Computed values

Task: estimate the PBEsol result for tetragonal Pb2SnNb3O9 (P4/mmm, No. 123).
Answer: lattice constant a 4.032 Å, lattice constant c 12.09 Å, density 8.075 g/cm³, mean distance to the nearest neighbour 2.179 Å, shortest distance from Nb to its first shell of neighbours 2.006 Å and longest distance from Nb to its first shell of neighbours 2.024 Å

Task: estimate the HSE06@PBE result for trigonal MgZnO2 (P3m1, No. 156) (ε_[0001] = -1%, uniaxial).
Answer: calculated band gap 3.61 eV
When MgZnO2 (alloy, P63mc) is measured, the band gap is 4.5 eV (film).

Q: What does LDA give for trigonal Ge5Si3 (P3m1, No. 156) (under biaxial strain of +0.5% in the (0001) plane)?
A: The volume is 21.4 Å³/atom.

Task: estimate the PBE+D3(BJ) result for cubic AlGa3P4 (P-43m, No. 215) (under biaxial strain of +1.5% in the (001) plane).
Answer: energy relative to the unstrained cell 3.655 meV/atom and mean in-plane stress, positive in tension 1.907 GPa

Task: estimate the SevenNet-0 (machine-learned potential) result for orthorhombic Ir2NiAgAl4 (Cmmm, No. 65).
Answer: volume 14.1 Å³/atom

Task: estimate the SevenNet-0 (machine-learned potential) result for monoclinic CdZnSi2O6 (C2/c, No. 15) (remark: without LO-TO splitting).
Answer: highest zone-center phonon frequency 987 cm-1

Task: estimate the PBEsol result for cubic Be2HfCo (Fm-3m, No. 225).
Answer: formation energy -0.17 eV/atom

Task: estimate the r2SCAN result for tetragonal Pb2HfTiO6 (P4/mmm, No. 123) (remark: doubtful).
Answer: mean electron effective mass 0.80 m_e

Task: estimate the r²SCAN+rVV10 result for W2TiMoSe8 (Pmm2).
Answer: density of states within about 0.4 eV of the Fermi level 0.245 states/eV per atom

Task: estimate the CHGNet 0.3.0 (machine-learned potential) result for BaCaRuO4 (I4mm) (-3% biaxial strain in the (001) plane).
Answer: volume 14.2 Å³/atom

Q: What does PBEsol give for AlGaN2 (P3m1)?
A: The density is 4.737 g/cm³, the mean distance to the nearest neighbour is 1.909 Å, the lattice constant a is 3.147 Å, the lattice constant c is 5.098 Å and the mean distance from the Al site to its 4 nearest neighbours is 1.904 Å.

Q: What does LDA give for tetragonal SrMgNb2O6 (P4/mmm, No. 123)?
A: The volume is 12.5 Å³/atom.

Q: What does PBEsol give for rhombohedral NiGa2O4 (R3m, No. 160)?
A: The largest spin moment on one atom is 1.425 μB.

Q: What does PBEsol give for Ba2ZrSnO6 (P4/mmm) (+2.4% biaxial strain in the (001) plane, other dimensions held) (remark: without LO-TO splitting)?
A: The highest zone-center phonon frequency is 702 cm-1.

Q: What does mBJ give for monoclinic Cd3SSeTe (Cm, No. 8)?
A: The calculated smallest direct gap is 1.188 eV.

Task: estimate the WC result for marcasite-type RuAs2 (Pnnm).
Answer: hole mass (harmonic mean over directions) 0.284 m_e